Calculated properties

* hexagonal SrLa2O3(O2) [No. 194]: DFT-r2SCAN ΔH_f -2.99 eV atom⁻¹
* rock-salt NaF: the RPA on the volume (on PBEsol's orbitals) RPA equilibrium volume 12.31 Å³ per atom; vs observed: volume = 12.49 Å³/atom (341 K, diffraction)